{"compound": "monoclinic WC3O8", "space_group": "C2, #5", "method": "LDA", "volume [Å^3/atom]": 8.9}
{"compound": "cubic Pt", "space_group": "Fm-3m, #225", "system": "under an applied pressure of 15 GPa", "method": "PET-OMAD-S (machine-learned potential)", "volume [Å^3/atom]": 14.3, "lab value": "Pt (Fm-3m) at ambient pressure: volume = 15.08 Å³/atom (diffraction)"}
{"compound": "tetragonal TlAg2Li", "space_group": "I4/mmm, #139", "method": "SevenNet-l3i5 (machine-learned potential)", "volume [Å^3/atom]": 19.1}
{"compound": "monoclinic CrMoAs4", "space_group": "P2, #3", "method": "PBEsol", "volume [Å^3/atom]": 17.5}
{"compound": "cubic Cd16Fe7Ti6", "space_group": "Fm-3m, #225", "method": "PBE", "volume [Å^3/atom]": 18.5}
{"compound": "hcp Zn", "method": "LAK", "volume [Å^3/atom]": 15.2, "lab value": "volume = 15.21 Å³/atom (diffraction)"}
{"compound": "orthorhombic TiZrSrBaO6", "space_group": "Pmm2, #25", "method": "SevenNet-l3i5 (machine-learned potential)", "volume [Å^3/atom]": 14.1}
{"compound": "simple cubic Ge", "method": "PW91", "volume [Å^3/atom]": 20.6, "lab value": "Ge (Fd-3m): volume = 22.63 Å³/atom (298 K, diffraction)"}